Simulation summary

Se2Ti, free-standing 2D crystal, -1.5% equibiaxial in-plane strain by DFT-PBEsol (remark: without LO-TO splitting) → top zone-centre optical mode 319 cm-1
AlN in Fm-3m, -1.5% biaxial strain in the (110) plane by DFT-PBE → atomic volume 8 Å³/atom; vs experimental value: unstrained AlN (P63mc): volume = 10.43 Å³/atom (diffraction)